Formula & Space group & Case & Functional & Remark & Result & experiment \\
\hline
NiAgGe2 & P21/m & - & GGA-PBEsol & - & average of the 12 shortest interatomic distances from the Ge site 2.804 Å & - \\
HfScZr$_6$ & P$\bar{6}$m2 & - & GGA-PBEsol & - & average DOS within approximately ±0.2 eV of the Fermi level 0.730 states/eV per atom & - \\
AgF2H & R-3m & - & DFT-LDA & - & volume per atom 13 Å3/atom & - \\
Hf$_2$Se$_{10}$SnV$_2$ & P$\bar{3}$m1 & - & PET-OMat-S (machine-learned potential) & doubtful: it includes the strain energy of another functional's geometry & E$_{form}$ -0.8 eV per atom & - \\
IrLaO$_6$Sb & P312 & (0001)-plane biaxial strain: -4.5% & MS-B86bl & - & reflectivity at 589 nm 15.98 %; index of refraction n for 589 nm light 2.331; optical extinction coefficient at a wavelength of 589 nm 0.038; index of refraction n for 193 nm light 2.608; optical extinction coefficient at a wavelength of 193 nm 1.382 & - \\
Al$_2$N$_2$NbZr$_3$ & P3m1 & - & PET-MAD-S 1.6 (machine-learned potential) & - & elastic modulus C$_{44}$ 119.0 GPa; Poisson's ratio (Voigt–Reuss–Hill average) 0.221; polycrystalline longitudinal sound velocity 6.955 km/s; transverse wave speed c$_T$ in a polycrystalline solid 4.162 km/s; θ$_D$ from elastic constants 546.1 K & - \\
corundum-type In$_2$O$_3$ & R$\bar{3}$c & - & EV93 & - & electron band mass 0.19 mₑ & In2O3 (Ia-3): electron mass 0.3 m_e (crystalline) \\
Al$_6$Cu & I4/mmm & - & EAM (force field) & - & volume per atom 15 Å3/atom & - \\
Li$_3$O$_4$U & P2/c & - & PBEsol0 & - & calculated E$_g$ 3.9 eV & - \\
As2O3 & R3m & - & vdW-DF2 & doubtful: it relaxed to a cell whose proportions differ from the given one's by over 8% & volume per atom 19 Å3/atom & As2O3 (P21/c): volume 15.30 Å³/atom (diffraction) \\
BaSrYNbO6 & I-4 & - & HSE06 hybrid DFT & - & crystallographic density D$_x$ 5.767 g/cm3; average distance from each atom to its closest neighbor 2.152 Å; unit-cell parameter a 5.858 Å; c 8.438 Å; average of the 6 shortest interatomic distances from the Nb site 1.987 Å & - \\
NaTlZn2P2 & P-3m1 & - & GGA-PBEsol & doubtful & static relative permittivity 24 & - \\
wurtzstannite Cu$_2$GeMnSe$_4$ & - & - & MACE-MPA-0 (machine-learned potential) & - & volume per atom 23 Å3/atom & - \\
CrIrTiZn & F$\bar{4}$3m & [001] axis strained uniaxially by -3% & GGA-PBEsol & - & orbital magnetic moment μ$_L$ of the most magnetic species 0.039 μ_B; energy difference ΔE with respect to the unstrained lattice 6.470 meV per atom; σ (uniaxial, tension positive) -5.109 GPa & - \\
W5Mo4Fe & P4/mmm & - & PBEsol+DMFT & - & largest screened d-shell local moment in the paramagnetic phase 1.648 μ_B; instantaneous d-shell moment (maximum over sites) 2.181 μ_B & - \\
Cu$_6$PbS$_8$W & F$\bar{4}$3m & - & SG4 & - & volume per atom 20 Å3/atom & - \\
NiPt$_2$Sn & P4/mmm & - & GGA-PBEsol & - & volume per atom 15 Å3/atom & - \\
AuV & Pm$\bar{3}$m & - & r2SCAN meta-GGA & - & crystallographic density D$_x$ 12.57 g/cm3; average distance from each atom to its closest neighbor 2.771 Å; unit-cell parameter a 3.199 Å; shortest Au nearest-neighbor distance 2.771 Å & - \\
FIrSe & P3m1 & - & rev-vdW-DF2 & - & bulk modulus K 58 GPa & - \\
SZn & P6$_3$mc & (0001)-plane biaxial strain: +3% & HSE06@PBE & - & calculated smallest direct gap 2.925 eV & unstrained SZn (sphalerite, F-43m): band gap 3.6 eV (at Γ) \\
Hf$_2$MnSn$_2$Zr$_4$ & Amm2 & - & r2SCAN meta-GGA & - & average DOS within approximately ±0.2 eV of the Fermi level 0.925 states/eV per atom & - \\
Cs2Cd2PBi & P4mm & - & PET-OMAD-S (machine-learned potential) & - & E$_{form}$ -0.3 eV per atom & - \\
Y2CoNi4Si3 & P-4m2 & - & AM05 & - & calculated E$_g$ 0.0 eV & - \\
Ga$_8$W & I4/mmm & - & r2SCAN meta-GGA & - & volume per atom 16 Å3/atom & - \\
AsBaK & F$\bar{4}$3m & - & r2SCAN meta-GGA & - & volume per atom 40 Å3/atom & - \\
C$_2$H$_{10}$N$_2$OSe$_3$W & P2$_1$/c & - & HSE06+D3 & - & calculated E$_g$ 2.9 eV & - \\
AsB$_4$N$_2$P & Cm & - & HSE06 hybrid DFT & - & calculated E$_g$ 1.0 eV & - \\
Cu$_8$Ge & I4/mmm & - & PET-OMat-S (machine-learned potential) & - & arithmetic mean of the Voigt and Reuss shear moduli 40.40 GPa; Young's modulus E in the Hill approximation 109.6 GPa; elastic modulus C$_{11}$ 199.7 GPa; elastic modulus C$_{12}$ 67.28 GPa; elastic modulus C$_{13}$ 113.7 GPa; elastic modulus C$_{33}$ 152.4 GPa & - \\
beta-Mn-type Al$_2$CMo$_3$ & - & (110)-plane biaxial strain: +1.5% & GGA-PBEsol & - & volume per atom 13 Å3/atom & - \\
CoMn$_4$Ni$_{15}$ & P4/mmm & - & SOGGA & - & magnetization M 1.1 Bohr magnetons per atom & - \\
CoPd & P4/nmm & - & HSE06 hybrid DFT & - & magnetization M 1.1 Bohr magnetons per atom & CoPd (phase not stated): saturation moment per atom 1.16 μB \\
chalcopyrite CdGeP$_2$ & - & - & r2SCAN meta-GGA & - & median optical transition energy 4.071 eV & - \\